DFT results

At the PBE+D3(BJ) level, orthorhombic AlB<sub>5</sub>Sb<sub>6</sub> [Amm2] shows a volume of 23 Å3/atom.
According to PET-OMat-S (machine-learned potential), KHgBr3 [R-3c] has a volume of 34 Å3/atom.
As measured, unstrained Ag3AsS3 (R3c) has a volume of 20.85 Å³/atom (63 K, diffraction). At the PET-OMAD-S (machine-learned potential) level, Ag3AsS3 [R3c] (-2.4% biaxial strain in the (0001) plane) shows a volume of 20 Å3/atom.
According to PBE+U, tetragonal Eu<sub>2</sub>Os<sub>5</sub>GaSi<sub>8</sub> [I4/mmm] has a volume of 16 Å3/atom.